Simulation summary

According to r²SCAN0, Pb₂HfTiO₆ (P4mm, tetragonal) has a calculated band gap of 3.87 eV.
At the PET-OMAD-S (machine-learned potential) level, GeSi₃C₃Sn (C2, monoclinic) (+1.5% biaxial strain in the (001) plane) shows an energy relative to the unstrained cell of 5.357 meV/atom and a mean in-plane stress, positive in tension of 4.039 GPa.
At the DFT-PBE level, WRe (Cmmm, orthorhombic) shows a volume of 15.6 Å³/atom.
At the r²SCAN+D3(BJ)-ATM level, ZnCl2 (R-3m) (remark: doubtful) shows a mean electron mass of 0.38 m_e.
At the DFT-PBEsol level, LuCo4B (P6/mmm) (on the lattice of YCo4B) shows a density of states within about 0.4 eV of the Fermi level of 1.142 states/eV per atom, a spin polarisation near the Fermi level of -54.51 % and a largest spin moment on one atom of 1.597 μB.
According to PBE+D3(BJ), Zn₂SbBr (R3m, rhombohedral) (remark: doubtful) has a lattice constant c of 20.48 Å.
At the DFT-PBEsol level, ordered CdS₀.₈Se₀.₂ (Imm2, orthorhombic) (+1.2% uniaxial strain along [001]) shows a mean electron mass of 0.10 m_e.
At the DFT-PBEsol level, Sr₃ZnFe₂O₆ (P4/mmm, tetragonal) shows a density of states within about 0.4 eV of the Fermi level of 0.388 states/eV per atom, a spin polarisation near the Fermi level of -69.93 % and a largest spin moment on one atom of 2.821 μB.
According to PET-OMat-S (machine-learned potential), WCrO₆ (P4/mmm, tetragonal) has a shear modulus (Hill average) of 98.56 GPa, a Young's modulus (Hill average) of 239.9 GPa, an elastic constant C11 of 441.5 GPa, an elastic constant C12 of 15.34 GPa, an elastic constant C13 of 0.79 GPa and an elastic constant C33 of 361.8 GPa.
According to DFT-PBE, Bi₃Sb₅ (Cm, monoclinic) (Cm order with 58% unlike pairs) has a volume of 34.0 Å³/atom.
At the PBE+D3(BJ) level, Sb3As5O12 (P1) shows a calculated band gap of 3.22 eV.
At the PET-OMAD-S (machine-learned potential) level, SrAg2Zn2 (I4/mmm) shows a shear modulus (Hill average) of 15.10 GPa, a Young's modulus (Hill average) of 41.69 GPa, an elastic constant C11 of 87.15 GPa, an elastic constant C12 of 27.97 GPa, an elastic constant C13 of 57.36 GPa and an elastic constant C33 of 72.47 GPa.
According to DFT (LDA), MgSnO₂ (P4mm, tetragonal) has a volume of 16.6 Å³/atom.
According to DFT-PBEsol, carborundum (SiC) (P3m1, trigonal) (+1.2% biaxial strain in the (10-10) plane) has a lowest optical phonon at the zone centre (negative if imaginary) of 161.4 cm⁻¹, a mean electronic relative permittivity of 7.191 and a long-wavelength refractive index (mean over directions) of 2.682. Experimentally, unstrained SiC (F-43m) has an electronic permittivity of 6.52. Experimentally, unstrained SiC (phase not stated) has a refractive index of 2.67 (at 589 nm).
According to DFT (LDA), B₂NAs (R3m, rhombohedral) has a density of states within about 0.2 eV of the Fermi level of 0.041 states/eV per atom.
According to DFT-PBEsol, w-aluminium nitride has a bulk modulus of 202 GPa. Experimentally, AlN (P63mc) has a bulk modulus of 210 GPa (wurtzite, derived from measured elastic constants).